First-principles data

## CaZrMn4Si4 (C2/m, no. 12)
PET-OMat-S (machine-learned potential) results
arithmetic mean of the Voigt and Reuss shear moduli: 69.77 GPa
VRH-averaged elastic modulus E: 177.5 GPa

## CoPdGeSi (P21, no. 4)
PET-OMat-S (machine-learned potential) results
arithmetic mean of the Voigt and Reuss shear moduli: 45.31 GPa
VRH-averaged elastic modulus E: 121.6 GPa

## ordered Si0.5Sn0.5 (C2/m, no. 12)
DFT (PBEsol) results
arithmetic mean of the Voigt and Reuss shear moduli: 37.93 GPa
VRH-averaged elastic modulus E: 94.49 GPa
Voigt-Reuss-Hill Poisson ratio ν_VRH: 0.245
empirically estimated Vickers hardness: 5.728 GPa
speed of sound (longitudinal, polycrystalline): 4.961 km s⁻¹

## LaCo3Si2 (P6/mmm, no. 191)
SevenNet-l3i5 (machine-learned potential) results
arithmetic mean of the Voigt and Reuss shear moduli: 66.04 GPa
VRH-averaged elastic modulus E: 172.9 GPa
C11: 221.6 GPa
C12: 101.0 GPa
C13: 111.3 GPa
C33: 278.2 GPa

## Cd5ZnS5Se (P3m1, no. 156)
Stillinger-Weber (force field) results
arithmetic mean of the Voigt and Reuss shear moduli: 38.97 GPa
VRH-averaged elastic modulus E: 97.65 GPa
C11: 121.0 GPa
C12: 39.96 GPa
C13: 36.39 GPa
C33: 125.4 GPa

## Tl2InGaSe4 (I-42m)
DFT (PBEsol) results
arithmetic mean of the Voigt and Reuss shear moduli: 15.15 GPa
VRH-averaged elastic modulus E: 39.23 GPa
C11: 48.19 GPa
C12: 19.65 GPa
C13: 18.72 GPa

## As2Se3 (C2/m, no. 12)
PBE+D3(BJ) results
arithmetic mean of the Voigt and Reuss shear moduli: 25.32 GPa
VRH-averaged elastic modulus E: 60.76 GPa
Voigt-Reuss-Hill Poisson ratio ν_VRH: 0.200
measured: As2Se3 (amorphous): shear modulus = 7 GPa, Poisson's ratio = 0.29; As2Se3 (amorphous, glass): Young's modulus = 18.3 GPa

## ordered Mg0.6Cd0.4O (Immm, no. 71), on the lattice of Mg3Zn2O5
MACE-MPA-0 (machine-learned potential) results
arithmetic mean of the Voigt and Reuss shear moduli: 103.9 GPa
VRH-averaged elastic modulus E: 274.7 GPa

## ordered In0.5Ga0.5N (P3m1, no. 156)
PET-OMat-S (machine-learned potential) results
arithmetic mean of the Voigt and Reuss shear moduli: 76.68 GPa
VRH-averaged elastic modulus E: 193.8 GPa
C11: 241.0 GPa
C12: 86.80 GPa
C13: 72.77 GPa
C33: 285.3 GPa

## ScBi2FeO6 (R3, no. 146)
PET-OMat-S (machine-learned potential) results
arithmetic mean of the Voigt and Reuss shear moduli: 48.33 GPa
VRH-averaged elastic modulus E: 125.4 GPa
C11: 206.1 GPa
C12: 105.2 GPa
C13: 50.42 GPa
C33: 141.4 GPa

## CsCl-type CsI
PET-MAD-S 1.6 (machine-learned potential) results
arithmetic mean of the Voigt and Reuss shear moduli: 8.03 GPa
VRH-averaged elastic modulus E: 19.68 GPa
C11: 25.04 GPa
C12: 5.35 GPa
C44: 7.01 GPa
Voigt-Reuss-Hill Poisson ratio ν_VRH: 0.225
measured: shear modulus = 7.1 GPa (cubic, 293 K, polycrystalline average calculated from single-crystal elastic data), Young's modulus = 18 GPa (cubic, polycrystal, 293 K), C11 = 24.46 GPa (CsCl type, single crystal, 298 K), C12 = 6.7 GPa (CsCl type, single crystal, 298 K), C44 = 6.2 GPa (single crystal, 293 K, ultrasonic), Poisson's ratio = 0.268 (CsCl structure, polycrystal, 298 K, Voigt-Reuss-Hill average of single-crystal constants, from single-crystal elastic constants)

## Na2As2SnS6 (P-3, no. 147)
SevenNet-0 (machine-learned potential) results
arithmetic mean of the Voigt and Reuss shear moduli: 8.17 GPa
VRH-averaged elastic modulus E: 21.71 GPa
C11: 54.33 GPa
C12: 27.96 GPa
C13: 6.53 GPa
C33: 24.39 GPa

## InAlO3 (P63/mmc, no. 194), on the lattice of InGaO3
DFT (PBEsol) results
arithmetic mean of the Voigt and Reuss shear moduli: 83.87 GPa
VRH-averaged elastic modulus E: 212.7 GPa
C11: 248.0 GPa
C12: 104.4 GPa
C13: 103.8 GPa

## cubic SrHfO3 (Pm-3m, no. 221)
DFT (PBE) results
arithmetic mean of the Voigt and Reuss shear moduli: 98.26 GPa
VRH-averaged elastic modulus E: 245.3 GPa
C11: 342.5 GPa
C12: 72.10 GPa
C44: 79.19 GPa
measured: SrHfO3 (orthorhombic perovskite, Pnma): shear modulus = 87.9 GPa (ceramic, 298 K, 91% dense, ultrasonic pulse-echo); SrHfO3 (perovskite, Pnma): Young's modulus = 220 GPa (polycrystal, 91% dense)

## Sc2S2Se (P-3m1, no. 164)
PBE+D3(BJ) results
arithmetic mean of the Voigt and Reuss shear moduli: 4.90 GPa
VRH-averaged elastic modulus E: 13.90 GPa
C11: 52.63 GPa
C12: 29.04 GPa
C13: 14.14 GPa

## hexagonal BaCl2
PET-OMAD-S+D3(BJ) (machine-learned potential) results
arithmetic mean of the Voigt and Reuss shear moduli: 16.92 GPa
VRH-averaged elastic modulus E: 44.61 GPa
energy relative to the Pnma phase: 1.29 meV atom⁻¹
Voigt-Reuss-Hill Poisson ratio ν_VRH: 0.318
speed of sound (longitudinal, polycrystalline): 3.868 km s⁻¹
isotropic aggregate V_S: 1.998 km s⁻¹

## MnZnS2 (Cm, no. 8)
PET-OMat-S (machine-learned potential) results
arithmetic mean of the Voigt and Reuss shear moduli: 23.48 GPa
VRH-averaged elastic modulus E: 62.56 GPa
Voigt-Reuss-Hill Poisson ratio ν_VRH: 0.332
speed of sound (longitudinal, polycrystalline): 5.082 km s⁻¹
isotropic aggregate V_S: 2.548 km s⁻¹
θ_D^el: 307.6 K

## HfVO4 (Pc, no. 7)
SevenNet-0 (machine-learned potential) results
arithmetic mean of the Voigt and Reuss shear moduli: 63.32 GPa
VRH-averaged elastic modulus E: 170.9 GPa
Voigt-Reuss-Hill Poisson ratio ν_VRH: 0.350
speed of sound (longitudinal, polycrystalline): 6.094 km s⁻¹
isotropic aggregate V_S: 2.930 km s⁻¹
θ_D^el: 440.8 K

## PbSnTe2 (P4/mmm)
DFT (PBE) results
arithmetic mean of the Voigt and Reuss shear moduli: 26.14 GPa
VRH-averaged elastic modulus E: 64.32 GPa
C11: 73.11 GPa
C12: 42.18 GPa
C13: 4.05 GPa
C33: 111.4 GPa

## RbKHo2S4 (C2/m)
PET-OMat-S (machine-learned potential) results
arithmetic mean of the Voigt and Reuss shear moduli: 27.50 GPa
VRH-averaged elastic modulus E: 68.15 GPa

## Co (Fm-3m, no. 225)
SevenNet-0 (machine-learned potential) results
arithmetic mean of the Voigt and Reuss shear moduli: 56.42 GPa
VRH-averaged elastic modulus E: 146.7 GPa
C11: 168.6 GPa
C12: 99.52 GPa
C44: 78.39 GPa
Voigt-Reuss-Hill Poisson ratio ν_VRH: 0.300
measured: Young's modulus = 199.7 GPa (β (fcc), 298 K), C11 = 225 GPa (298 K), C12 = 160 GPa (298 K), C44 = 92 GPa (298 K), Poisson's ratio = 0.337 (β (fcc), 298 K); Co (P63/mmc): shear modulus = 75 GPa

## CsZnF3 (Pm-3m, no. 221)
PET-MAD-S 1.6 (machine-learned potential) results
arithmetic mean of the Voigt and Reuss shear moduli: 35.45 GPa
VRH-averaged elastic modulus E: 92.03 GPa
C11: 107.0 GPa
C12: 60.35 GPa
C44: 46.91 GPa
Voigt-Reuss-Hill Poisson ratio ν_VRH: 0.298

## TaNbC (P3m1, no. 156)
SevenNet-l3i5 (machine-learned potential) results
arithmetic mean of the Voigt and Reuss shear moduli: 89.33 GPa
VRH-averaged elastic modulus E: 237.9 GPa
C11: 352.4 GPa
C12: 146.5 GPa
C13: 176.1 GPa
C33: 437.7 GPa

## W4Mo3N7 (P3m1, no. 156)
PET-OMat-S (machine-learned potential) results
arithmetic mean of the Voigt and Reuss shear moduli: 130.7 GPa
VRH-averaged elastic modulus E: 348.9 GPa
total energy minus that of the P-6m2 configuration in which 21% of pairs are unlike: 0.579 meV atom⁻¹
Voigt-Reuss-Hill Poisson ratio ν_VRH: 0.335
speed of sound (longitudinal, polycrystalline): 6.383 km s⁻¹
isotropic aggregate V_S: 3.179 km s⁻¹